First-principles data

compound & space group & method & result & observed \\
\hline
Mn2F3 & P-3m1 & r2SCAN+U & largest atomic magnetic moment 4.28 μ_B; μ$_{0M}$ 0.00 T; ferromagnetic stabilization energy relative to the lowest competing magnetic order -33 meV per magnetic atom & - \\
L10 MnPd & P4/mmm & r²SCAN & bulk modulus B$_{0}$ 143 GPa & - \\
K3Cu8Te2S4 & C2/m & r²SCAN & net spin moment 0.0 μ_B/atom & - \\
ordered Hg$_{0.8}$Cd$_{0.2}$O & #40 & r2SCAN+rVV10 & heat of formation -0.6 eV per atom & - \\
Cs2AgScF6 & P4/mmm & HSE06 & theoretical VBM–CBM gap 4.2 eV & - \\
AgIr(SO$_{4}$)$_{2}$ & #12 & HSE06 & theoretical VBM–CBM gap 3.6 eV & - \\
Cs$_{2}$PbF$_{6}$ & #164 & PBE & heat of formation -2.4 eV per atom & - \\
Ca$_{2}$ZnN$_{2}$ & #139 & PBE & heat of formation -0.7 eV per atom & formation enthalpy -379 kJ/mol (298 K, calorimetry) \\